DFT results

At the r²SCAN level, LiIr$_{2}$Ge$_{2}$ (I4/mmm) shows a cell volume per atom of 17 A^3/atom.
At the GGA-PBEsol level, Cd$_{2}$Sn$_{2}$As$_{2}$BiSb (C2) (at 0.5 GPa) (remark: without LO-TO splitting) shows a maximum zone-center phonon frequency (no LO-TO splitting) of 203 cm-1.
Experimentally, unstrained ZrN (Fm-3m) has a volume of 11.99 Å³/atom (diffraction). At the r²SCAN level, rock-salt ZrN (Fm-3m) (+2.4% uniaxial strain along [001]) shows a cell volume per atom of 12 A^3/atom.
According to GGA-PBEsol, BaLaIr (P3m1) has an intrinsic resistivity at 300 K of 31 micro-ohm cm.
At the r²SCAN+D4 level, GaSiO$_{3}$ (P-31m) (remark: without LO-TO splitting) shows a maximum zone-center phonon frequency (no LO-TO splitting) of 834 cm-1.
At the HSE06 level, ordered Cs$_{0.5}$Rb$_{0.5}$NaTiO$_{3}$ (Amm2) (+2.4% uniaxial strain along [100]) shows a computed band gap of 5.2 eV.
At the r²SCAN level, CsK$_{2}$InCl$_{6}$ (R3) shows a computed band gap of 4.4 eV.
According to optB88-vdW, CuRh$_{3}$Al$_{4}$ (Pmmm) has a heat of formation of -0.9 eV/atom.